With r2SCAN+rVV10, we obtain for CdIn4As4Se [R3m] an atomic volume of 28 Å³ per atom.

Calculations on Fe5Sn (21-1) [C2/m] with r²SCAN yield a surface energy σ of 1.8 J/m^2.

Experimentally, Na2Ti3O7 (P21/m) has a volume of 12.16 Å³/atom (diffraction). Calculations on disodium trititanate (Na2Ti3O7) [P21/m] with r²SCAN yield an atomic volume of 12 Å³ per atom.

With r²SCAN, we obtain for Nb2Te [P4/nmm] (remark: the magnetic order is undecided) a maximum local magnetic moment of 0.06 μB, a magnetic polarization J of 0.01 T, a Fermi-level spin polarization magnitude of 13 % and a ferromagnetic stabilization energy relative to the lowest competing magnetic order of 0.0 meV per magnetic atom.

With r²SCAN, we obtain for the (10-10) surface of InTi3N2 [P63/mmc] (remark: on (10−10), next to Ti) an E_a(H2O* dissociation, r2SCAN) of 0.44 eV, a r2SCAN dissociative adsorption energy of H2O (adjacent fragments) of -1.74 eV and a H2O dissociation TS energy (r2SCAN) of -0.348 eV.

Calculations on Fe incorporated on the Sn sublattice (Fe_Sn) in Mg2SnGeP4 [I-4] with the study of a defect in HSE06 (with r2SCAN's lattice and size correction) yield an E_A − E_VBM of the defect (HSE06) of 0.38 eV and a deepest defect level from the nearest band edge (HSE06) of 0.76 eV.

With r2SCAN+rVV10, we obtain for In16Nb15ReO48 [R3] a mass density of 5.33 g/cm3, an energy relative to competing phases of 124 meV per atom, an atomisation energy per atom of 5.86 eV per atom and a total DOS at the Fermi energy of 0.05 per eV per atom.

Calculations on La2Si3O9 [P63/m] with r2SCAN+rVV10 yield a mass density of 4.23 g/cm3, an energy relative to competing phases of 56 meV per atom and an atomisation energy per atom of 6.85 eV per atom.

With evGW0 from r2SCAN, we obtain for MgBe2S3 [Cc] a minimum direct band gap (evGW0) of 5.38 eV.

With r²SCAN, we obtain for MnRhAl2 [P4/mmm] a mass density of 6.56 g/cm3, an energy relative to competing phases of 35 meV per atom, an atomisation energy per atom of 4.67 eV per atom and a total DOS at the Fermi energy of 0.32 per eV per atom.

Calculations on ScTa3O9 [C2/c] with r²SCAN yield a mass density of 5.21 g/cm3, an energy relative to competing phases of 210 meV per atom and an atomisation energy per atom of 7.17 eV per atom.

Calculations on Rb2HfF6 [P-3m1] with DD-r2SCANH with spin-orbit coupling yield an energy by which the lowest direct gap exceeds the band gap with the DD-r2SCANH functional of 0.00 eV.